{"formula": "WSSe", "sg": "C2/m", "case": "free-standing 2D crystal, 1 layer", "xc": "PET-MAD-S 1.6+D3(BJ) (machine-learned potential)", "formation energy from the elements [eV/atom]": -0.7}
{"formula": "(001)-oriented baddeleyite-type TaNO surface", "case": "5.2 Å film", "xc": "PBE", "ionisation energy [eV]": 6.4}
{"formula": "(001)-oriented monoclinic Cr3Se4 surface", "case": "17.2 Å film", "xc": "PBEsol", "remark": "doubtful: it includes the strain energy of another functional's geometry", "γ_surf [J/m^2]": 1.2}
{"formula": "(100)-oriented LiBiSeTe surface", "sg": "Pmn2_1", "case": "6.7 Å film", "xc": "PBEsol", "ionisation energy [eV]": 4.9}
{"formula": "rock-salt SrTe", "sg": "Fm-3m", "experimental value": "a = 6.66 Å (NaCl type, 298 K), density 4.83 g/cm³ (rock-salt)", "xc": "PBEsol", "cell parameter a [Å]": 6.606, "mass density [g/cc]": 4.959, "average nearest-neighbor distance [Å]": 3.303, "avg. distance from Sr to its 6 NNs [Å]": 3.303}
{"formula": "MoSn2", "sg": "P6222", "case": "(0001) surface, 12.3 Å film", "xc": "LDA", "electron work function [eV]": 4.6}
{"formula": "TaNbN2", "sg": "Pmc21", "case": "(010) surface, 5.7 Å film", "xc": "PBE", "average nearest-neighbor distance [Å]": 2.005, "z_max − z_min of the slab's atomic positions [Å]": 4.262, "smallest interatomic separation [Å]": 1.980}
{"formula": "(001)-oriented Hf2TiN3 surface", "sg": "Immm", "case": "14.0 Å film", "xc": "rev-vdW-DF2", "electron work function [eV]": 3.8}
{"formula": "Ga5AlP3Sb3", "sg": "P3m1", "case": "Ge substituting for Ga (site 3 of 5), 5% Ge", "xc": "PBEsol", "remark": "doubtful: the moment doesn't fit the electron count, so bands are partly filled on this k-mesh", "total magnetization of the cell [μ_B]": 0.548, "largest local magnetic moment (spin contribution) [μ_B]": 0.086}
{"formula": "HfTiO4", "sg": "C2", "case": "(100) surface, 7.3 Å film", "xc": "PBE", "remark": "doubtful: it includes the strain energy of another functional's geometry", "γ_surf [J/m^2]": 0.9}
{"formula": "Mo4Se5S3", "sg": "Cm", "case": "neutral S vacancy (site 3 of 3), 24-atom cell, from the pure elements", "xc": "revPBE", "remark": "doubtful: it includes the strain energy of another functional's geometry", "E_form [eV]": 2.8}
{"formula": "ordered Hf0.25Zr0.25Ti0.5O2", "sg": "I-4", "case": "neutral zirconium interstitial, 24-atom cell", "xc": "PBE", "greatest distance moved by any host atom [Å]": 0.495}
{"formula": "SnGeSTe", "sg": "R3m", "case": "(11-20) surface, 8.3 Å film", "xc": "r2SCAN+rVV10", "ionisation energy [eV]": 4.8}
{"formula": "Si3C2Ge", "sg": "P3m1", "xc": "LDA", "remark": "doubtful: it includes the strain energy of another functional's geometry", "formation energy from the elements [eV/atom]": 0.4}
{"formula": "As4SO2Se3", "case": "free-standing 2D crystal", "xc": "PBE", "remark": "doubtful", "ionisation energy [eV]": 5.2}
{"formula": "Li2TiGeO5", "sg": "P4/nmm", "xc": "PBE+U", "mean atomic volume [Å3/atom]": 11}
{"formula": "PtSeS", "sg": "P3m1", "xc": "LDA (VWN)", "N(E) within ~0.4 eV of EF [states/eV per atom]": 0.162}
{"formula": "spinel CuTi2S4", "sg": "Fd-3m", "experimental value": "volume 17.89 Å³/atom (293 K, diffraction)", "xc": "PBEsol", "mean atomic volume [Å3/atom]": 17}
{"formula": "Pb2ZrTiO6", "sg": "Amm2", "case": "(010) surface, 8.0 Å film", "xc": "MACE-MPA-0+D3(BJ) (machine-learned potential)", "γ_surf [J/m^2]": 0.9}
{"formula": "(11-20)-oriented CdGePAs surface", "sg": "R3m", "case": "8.2 Å film", "xc": "SevenNet-l3i5 (machine-learned potential)", "γ_surf [J/m^2]": 0.3}
{"formula": "ThRu2Ge2", "sg": "I4/mmm", "case": "bismuth-for-germanium substitution, 1 in 10", "xc": "PET-MAD-S 1.6 (machine-learned potential)", "substitution energy E_sub [eV]": 2.0}
{"formula": "ordered Al0.5In0.5P0.25As0.75", "sg": "Pm", "xc": "PBEsol", "highest zone-center phonon frequency of the computed cell [1/cm]": 388.1, "ΔH_mix relative to In4PAs3 (Pm) and Al4PAs3 (Pm) [meV per atom]": 8.553}
{"formula": "WV2MoO10", "sg": "P-4", "case": "sheet, 2 layers", "xc": "PBE", "largest local magnetic moment (spin contribution) [μ_B]": 0.914}
{"formula": "ordered Mg0.25Zn0.75O", "sg": "P3m1", "experimental value": "Mg0.25Zn0.75O (alloy, P63mc): band gap 3.83 eV (film, optical absorption)", "xc": "HSE06", "calculated largest energy gap near the Fermi level [eV]": 2.913, "calculated occupied-unoccupied gap [eV]": 2.913}